crystal, space group, case, experiment, method, remark, calculated band gap [eV]
SnSiO4, "P-6m2, No. 187", -, -, HSE06@PBE, -, 4.48
rutile TiO2, P42/mnm, -1% uniaxial strain along [001], "unstrained TiO2 (rutile, P42/mnm): band gap 3.1 eV", HSE06, -, 3.34
HfZr3Se8, "P-4m2, No. 115", -, -, HSE06@PBE, -, 1.26
In3Ga2PAs4, "Imm2, No. 44", +6.75% shear strain between [001] and [010], -, optB88-vdW, doubtful: the gap is so narrow that the bands may be crossed or inverted, 0.04
InAlP2, "P3m1, No. 156", on the lattice of GaAlP2, "In0.5Al0.5P (zincblende random alloy, F-43m): smallest direct gap 2.6 eV (film, low-temperature optical absorption)", PW91, -, 1.33
KGaSe2, "I-42d, No. 122", -, -, PBEsol+D3, -, 1.76
SnC, P63mc, -, -, PBE0, -, 2.20
Y2CdO4, "I4/mmm, No. 139", at 4 GPa, -, PBE, doubtful: so small a gap may close between the k-points, 0.03
Cs2SiF6, Fm-3m, at 2.5 GPa, -, LDA (VWN), -, 7.47
B2 CoGa, -, -1.6% uniaxial strain along [111], -, revPBE+SOC, -, 0.00
AlTaO4, "Cmmm, No. 65", -, -, PBE0@PBE, -, 4.49
VPtSSe3, "P3m1, No. 156", "+1.6% biaxial strain in the (0001) plane, other dimensions held", -, PBE+D3(BJ), -, 0.00
FePt2Ni, "P4/mmm, No. 123", +1% biaxial strain in the (110) plane, -, PBEsol, -, 0.00
Sb4SeTe5, -, "sheet, +0.5% biaxial strain in its plane", -, PBE0@PBE, -, 1.44
η-Hf3N2, R-3m, -2% biaxial strain in the (0001) plane, -, r2SCAN+rVV10, -, 0.00
TaN, "F-43m, No. 216", on the lattice of HfN, "unstrained TaN (ε, hexagonal B35): band gap 0 eV (a metal, no gap)", PBE, -, 0.00
Cr6RuIrN2, "P4/mmm, No. 123", -, -, r2SCAN+rVV10, -, 0.00
Cs6CuAgO2, P-6m2, -1% biaxial strain in the (0001) plane, -, HSE06, "doubtful: the k-points may have missed a band edge, or a crossing of bands", 2.30
TaSiC2, "P6_3mc, No. 186", +4.5% uniaxial strain along [1-100], -, PW91, -, 0.00
HfTi4N5, Immm, -, -, PBEsol, -, 0.00
W2SSe3, "P-3m1, No. 164", -, -, PBE, -, 0.57
SnGeSSe3, "P3m1, No. 156", -, -, GW (G0W0@PBE), -, 0.62
Pb2HfSnO6, "P4/mmm, No. 123", -, -, mBJ, -, 3.62
LiScCoH5, "P4/nmm, No. 129", -1.5% biaxial strain in the (001) plane, -, PBE, -, 0.26